First-principles data

crystal  symmetry  case  method  result  observed
MoS2Te2W  Pmc21  -  Slack's formula on r²SCAN+rVV10's elastic constants  phonon thermal conductivity at T = 300 K (Slack model) 4.9 W m⁻¹ K⁻¹  -
Cu2In2O5  Pna21  -  r²SCAN+U  crystallographic density Dx 6.77 g/cc; energy above the lowest-energy combination of other phases 10 meV per atom  -
Al2Se4Te  I4/m  -  HSE06+D3  computed smallest valence-to-conduction band separation at the same k-point 2.60 eV; computed Eg^SOC 2.11 eV; crystallographic density Dx 4.91 g/cc; energy above the lowest-energy combination of other phases 13 meV per atom  -
Ge2Li3Sn  Cmcm  -  rev-vdW-DF2  E_f -0.26 eV per atom  -
lithium tantalate  Pnma  -  r²SCANh  computed smallest valence-to-conduction band separation at the same k-point 4.07 eV; computed Eg^SOC 4.07 eV; crystallographic density Dx 7.79 g/cc; energy above the lowest-energy combination of other phases 113 meV per atom  LiTaO3 (R3c): smallest direct gap = 4.9 eV (298 K), band gap = 4.53 eV (powder, diffuse reflectance), density = 7450 kg/m³ (single crystal, trigonal 3m)
CdCs4HgSn2  Pmma  -  G0W0 from r²SCAN  G₀W₀ onset energy for fast impact ionization by hot electrons 2.4 eV; computed G0W0 quasiparticle gap used in the ionisation rate calculation 0.72 eV; fast impact ionisation onset E_onset for holes (G₀W₀) 1.3 eV; G0W0 electron lifetime at 15 eV above the CBM 0.52 fs  -
KLuMg6Se4S4  P-3m1  -  HSE  computed band gap 2.95 eV  -
lanthanum nickel borocarbide  I4/mmm  -  r²SCAN  crystallographic density Dx 6.90 g/cc; energy above the lowest-energy combination of other phases 3 meV per atom; cohesive energy of the solid 6.01 eV per atom; total DOS at the Fermi energy 0.36 per eV per atom  -
CdCuMnO6Pt  Pmma  -  HSE  computed band gap 1.32 eV  -
C2SiZr3  P63/mmc  without spin polarization  r²SCAN  volume 15.2 Å³/atom  -
AlMg3Rh4  R-3m  -  r²SCAN  E_f -0.68 eV per atom  -
Cs2GePb  I-42d  -  HSE  computed band gap 1.12 eV  -
NbO5V  Pnma  -  r²SCAN+U  optical permittivity ε_opt 4.63; lowest optical phonon frequency at Γ 49 cm^-1; top of the phonon spectrum at Γ with the LO–TO correction applied 1019 cm^-1; lowest IR-active phonon frequency 108 cm^-1; birefringence in the static limit 2.05  -
SiOF6  Cm  -  HSE  computed band gap 6.17 eV  -
aluminum oxyfluoride  P-6m2  -  r²SCAN  optical dielectric constant calculated with r2SCAN 2.42  -
InN4Zr3  Pm-3m  -  r²SCAN  volume 12.4 Å³/atom  -
HfScTi  P-6m2  -  r²SCAN  degree of current spin polarization (negative when minority-spin dominated) 0.00 %; lowest plasma frequency ωp along any direction 2.27 eV; maximum plasma frequency over all directions 3.31 eV; ρλ product 18.5 10⁻¹⁶ Ω m²; resistivity × electron MFP, best axis 12.9 10⁻¹⁶ Ω m²; (ρλ)_max (worst axis) 23.6 10⁻¹⁶ Ω m²  -
C2S2Si3  P42/nmc  -  r²SCAN+D4  crystallographic density Dx 2.82 g/cc; energy above the lowest-energy combination of other phases 89 meV per atom  -
O6RbSbU  P41  -  r²SCAN  crystallographic density Dx 5.77 g/cc; energy above the lowest-energy combination of other phases -6 meV per atom; cohesive energy of the solid 5.32 eV per atom  -
CaAs2O6  P-31m  -  HSE  computed band gap 5.85 eV  -
beryllium selenate  I-4  temperature: 300  r²SCAN+rVV10  c-axis phonon thermal conductivity κph at T = 300 K (Boltzmann transport equation, r²SCAN meta-GGA) 17.27 W m⁻¹ K⁻¹  -
Al2Be2O5  Cm  -  r²SCAN  crystallographic density Dx 2.87 g/cc; energy above the lowest-energy combination of other phases 160 meV per atom; cohesive energy of the solid 6.24 eV per atom  -
CeHf3O8  P-1  -  HSE  static εr 21.5  -
BeC4N2Si5 (116)  P-4m2  -  r²SCAN  surface energy σ 2.93 J/m2  -
BiCuTe2  R3m  temperature: 300, bands: hse06, doping: 20  Boltzmann transport with scattering in proportion to the density of states (r²SCAN's bands fitted to HSE06's, with spin-orbit coupling)  Seebeck coefficient α with DOS-proportional scattering at an n-type carrier density of 10²⁰ cm⁻³ and 300 K 24 μV/K; p-type Seebeck coefficient S (10²⁰ cm⁻³, 300 K, DOS-proportional scattering) 12 μV/K  -
silver tantalate  R-3c  -  HSE  computed smallest valence-to-conduction band separation at the same k-point 3.54 eV  -
Cu14Si3Zn9  R3m  -  r²SCAN  intermediate principal plasma energy normalized to the largest 0.96; α_sol (flat surface) 32 %; visible light transmission (VLT) at 10 nm film thickness 16 %; −ε′/ε″ (633 nm) 0.39; power reflection coefficient at 633 nm 67 %; variation of reflectance R with polarisation at 633 nm 6 points  -
BaC6  P63/mmc  -  r²SCAN  crystallographic density Dx 4.06 g/cc; energy above the lowest-energy combination of other phases -33 meV per atom; cohesive energy of the solid 6.96 eV per atom; total DOS at the Fermi energy 0.21 per eV per atom  -
Bi8Sm  P-3m1  -  r²SCAN+rVV10  volume 34.1 Å³/atom  -
S4Tm3  C2/m  -  r²SCAN+rVV10  lowest plasma energy ħω_p over all polarisations 3.07 eV; intermediate principal plasma energy normalized to the largest 0.78; α_sol (flat surface) 65 %; visible light transmission (VLT) at 10 nm film thickness 91 %; −ε′/ε″ (1064 nm) 1.03; power reflection coefficient at 1064 nm 63 %  -
Fe2Zn (103)  Immm  -  r²SCAN  work function 4.58 eV  -
GeNiS  P213  temperature: 300, mass of: Ni, mass: 106.4  Boltzmann equation in r²SCAN+rVV10, with Ni's mass set to 106.4  orientation-averaged phonon thermal conductivity at 300 K from the Boltzmann transport equation using r²SCAN and a modified mass for one element 21.00 W m⁻¹ K⁻¹; largest principal value of the r2SCAN BTE lattice thermal conductivity tensor at 300 K with the mass of one element artificially altered 21.00 W m⁻¹ K⁻¹; smallest principal component of the lattice thermal conductivity tensor at 300 K from the Boltzmann transport equation with r²SCAN and a modified mass for one element 21.00 W m⁻¹ K⁻¹; r2SCAN-BTE phonon thermal conductivity anisotropy factor (highest/lowest direction) at 300 K after changing the atomic mass of one element 1.00; κ_lat (avg., isotopically pure, 300 K, r2SCAN-BTE, mass of one element modified) 22.39 W m⁻¹ K⁻¹; r²SCAN BTE mode-averaged phonon linewidth normalized by frequency at 300 K with mass substitution on one element 0.40 %  -